formula & symmetry & case & theory & remark & result & experiment \\
\hline
Rh$_2$PdZn$_3$ & P4/mmm & -0.5% equibiaxial strain in (100) & PET-OMat-S (machine-learned potential) & - & lowest optical phonon at the zone centre (negative if imaginary) 98.82 cm⁻¹ & - \\
SrRuNi & Imma & - & SevenNet-0 (machine-learned potential) & - & formation energy 0.14 eV per atom & - \\
alpha-tin monosulfide & Pnma & +1.5% equibiaxial strain in (001) & MACE-MPA-0 (machine-learned potential) & - & volume 26.5 Å³ per atom & unstrained SnS (Pnma): volume = 24.19 Å³/atom (diffraction) \\
Cd$_4$S$_2$SeTe & P$\bar{4}$m2 & - & PBEsol & - & formation energy -0.54 eV per atom & - \\
Sc3Pd2Zn3 & P-62m & - & PBEsol & - & lowest optical phonon at the zone centre (negative if imaginary) 52.54 cm⁻¹ & - \\
Cs2AuBr & Cmcm & - & PBEsol & without LO-TO splitting & highest zone-center phonon frequency 93 cm⁻¹ & - \\
Xe (xenon) & P6$_3$/mmc & 1.5 GPa & sX-LDA & without LO-TO splitting & highest zone-center phonon frequency 76 cm⁻¹ & - \\
WMoPtAl & F$\bar{4}$3m & using the WMoNiAl cell parameters & PBEsol & - & computed band gap 0.00 eV & - \\
V$_3$S$_2$ & I4/mmm & - & RPA@r2SCAN & - & formation energy -0.83 eV per atom & - \\
Sc$_2$Te$_2$S & C2/c & - & WC & - & density of states within about 0.4 eV of the Fermi level 0.121 states/eV per atom & - \\
BaPtH4 & Immm & - & HSE06 & doubtful: it includes the strain energy of another functional's geometry & formation energy -0.65 eV per atom & - \\
OsAu$_5$ & Cmmm & - & HSE06 & - & formation energy 0.52 eV per atom & - \\
TiSi$_2$C$_3$ & Pmm2 & - & r2SCAN & - & formation energy -0.23 eV per atom & - \\
ZrSnS$_2$Se$_2$ & Cm & - & r2SCAN+D3(BJ) & doubtful: the gap is so narrow that the bands may be crossed or inverted & computed band gap 0.08 eV & - \\
RbPbSbBr2Cl4 & C2 & - & revTPSS & doubtful: it includes the strain energy of another functional's geometry & formation energy -1.20 eV per atom & - \\
RbKAuP & P21/m & - & PBEsol & doubtful & mean electronic relative permittivity 6.994; long-wavelength refractive index (mean over directions) 2.645 & - \\
AuCuAl2Se4 & I-4 & - & r2SCAN & without LO-TO splitting & highest zone-center phonon frequency 367 cm⁻¹ & - \\
HgSnBiP & I2$_1$2$_1$2$_1$ & using the HgSnBiAs cell parameters & PET-OMat-S (machine-learned potential) & without LO-TO splitting & highest zone-center phonon frequency 251 cm⁻¹ & - \\
Li$_2$ZnGeTe$_4$ & I$\bar{4}$ & - & HISS & - & computed smallest direct gap 2.473 eV; hole mass (harmonic mean over directions) 0.364 m_e & - \\
La$_6$Cu$_2$SiGeSe$_{14}$ & P3 & -3.6% strain along [1$\bar{1}$00], no Poisson relaxation & r2SCAN & without LO-TO splitting & highest zone-center phonon frequency 439 cm⁻¹ & - \\
SrCa$_2$As$_2$ & P$\bar{3}$m1 & using the SrCa$_2$P$_2$ cell parameters & r2SCAN & - & computed smallest direct gap 2.204 eV & - \\
Ta3Nb5Mo4 & I4/mmm & - & BEEF-vdW & - & volume 17.3 Å³ per atom & - \\
ordered TaTe$_{0.25}$Se$_{1.75}$ & P3m1 & - & HSEsol & - & density of states within about 0.4 eV of the Fermi level 0.420 states/eV per atom & - \\
La$_4$Ag$_2$O & I4/mmm & - & PBEsol & - & formation energy -0.91 eV per atom & - \\